[PET-OMat-S (machine-learned potential)] Al6PAs3Sb2 (space group P3m1): G_Hill = 33.37 GPa, Hill-averaged Young's modulus = 84.50 GPa, elastic stiffness coefficient c11 = 107.0 GPa, elastic stiffness coefficient c12 = 39.52 GPa, elastic stiffness coefficient c13 = 30.49 GPa, elastic stiffness coefficient c33 = 127.4 GPa
[Stillinger-Weber (force field)] Hg3S2Se (space group P3m1): G_Hill = 22.21 GPa, Hill-averaged Young's modulus = 59.56 GPa, elastic stiffness coefficient c11 = 93.90 GPa, elastic stiffness coefficient c12 = 49.17 GPa, elastic stiffness coefficient c13 = 44.28 GPa, elastic stiffness coefficient c33 = 97.93 GPa
[PBEsol] Ruddlesden–Popper Sr3Co2O5Cl2 (remark: doubtful): net spin moment = 0.25 μ_B/atom
[PBEsol] AuPb4 (space group Ccce), +1.8% shear strain between [100] and [001] (remark: doubtful): elastic strain energy = 0.354 meV/atom
[PBE] NaLaTi2O6 (space group P4/mmm): calculated lowest direct band-gap energy E_dir = 2.215 eV
[PBE] low quartz (SiO2), -2% isotropic strain within the (0001) plane: V/N = 12.9 Å³ per atom; vs experiment: unstrained SiO2 (P3221): volume = 12.55 Å³/atom (diffraction)
[PBEsol] LuV (space group R-3m) (remark: not the ground state): E_form = 0.63 eV atom⁻¹
[PBE+D3] InSe (space group F-43m): V/N = 34.9 Å³ per atom
[MACE-MPA-0 (machine-learned potential)] NiAg (space group R-3m): elastic stiffness coefficient c44 = 41.12 GPa
[PBEsol] zinc-blende InAs (space group F-43m), +1.2% biaxial strain in the (111) plane: elastic strain energy = 2.647 meV/atom, half-trace of the in-plane stress tensor (compression negative) = 1.288 GPa
[PBE+D3(BJ)] ZrPt3Se8 (space group C2/m), ε_[001] = -1.5%, uniaxial: unit-cell parameter a = 22.37 Å, lattice parameter b = 3.765 Å, lattice constant c = 6.273 Å, theoretical density = 8.502 g cm⁻³, avg. NN distance r_NN = 2.546 Å, minimum first-shell coordination distance d_min of Pt = 2.487 Å
[HSE06] LiInTe2 (space group R3m): calculated band gap = 0.65 eV; vs experiment: LiInTe2 (tetragonal, I-42d): band gap = 1.5 eV (direct)
[PBEsol] zinc-blende CdS (space group F-43m): V/N = 24.9 Å³ per atom; vs experiment: volume = 24.81 Å³/atom (diffraction)
[r2SCAN] Mg3Zn5S8 (space group Pm), -2% biaxial strain in the (100) plane: first-shell Zn bond distance (max.) = 2.375 Å, strain along the (100) plane normal = 1.841 %
[PBEsol] ReO3-type WO3, -0.75% isotropic strain within the (110) plane (remark: without LO-TO splitting): highest phonon wavenumber at q = 0 (without LO–TO splitting) = 589 cm⁻¹
[LDA] FeB4 (space group Pnnm): electronic density of states near the Fermi level (within about 0.2 eV) = 0.335 states/eV per atom
[PBEsol] BaSrTi2O6 (space group P4mm), +1.6% uniaxial strain along [110], other dimensions held (remark: doubtful): first-shell Sr bond distance (max.) = 2.828 Å
[r2SCAN] NbZr2O6 (space group P-3m1), +3.6% isotropic strain within the (0001) plane: unit-cell parameter a = 3.702 Å, lattice constant c = 8.372 Å, theoretical density = 6.207 g cm⁻³, avg. NN distance r_NN = 2.139 Å, minimum first-shell coordination distance d_min of Zr = 2.158 Å, first-shell Zr bond distance (max.) = 2.244 Å
[PET-OMAD-S (machine-learned potential)] SnGe3Si2N8 (space group Pm), +1.5% shear strain between [010] and [001]: elastic strain energy = 0.434 meV/atom, τ_shear = 0.629 GPa
[PBEsol] ZrGe (space group Cmcm) (remark: doubtful: it includes the strain energy of another functional's geometry): E_form = -0.88 eV atom⁻¹
[LDA] Ta3SbO10 (space group Pmm2): V/N = 13.5 Å³ per atom
[HSE06] Pb2SnTiO6 (space group Fm-3m), at 6 GPa: calculated band gap = 4.30 eV
[PBEsol] Ba2CuTe3 (space group P-6), at p = 6 GPa (remark: doubtful): total DOS at the Fermi energy = 0.273 states/eV per atom
[PET-OMAD-S (machine-learned potential)] Ru3WO8 (space group R-3), +0.8% isotropic strain within the (0001) plane: V/N = 9.7 Å³ per atom